First-principles data

Crystal & Space group & Method & V/N [Å^3/atom] & experimental value \\
\hline
Na3ErBr6 & C2 & r2SCAN+rVV10 & 30 & - \\
monoclinic K2LaPrO4 & P2/m, No. 10 & DFT (r2SCAN) & 18 & - \\
monoclinic YbV4O8 & P21/c, No. 14 & r2SCAN+U & 11 & volume 10.65 Å³/atom (100 K, diffraction) \\
Ba2Zn3Al4Ge & P-4m2 & DFT (r2SCAN) & 22 & - \\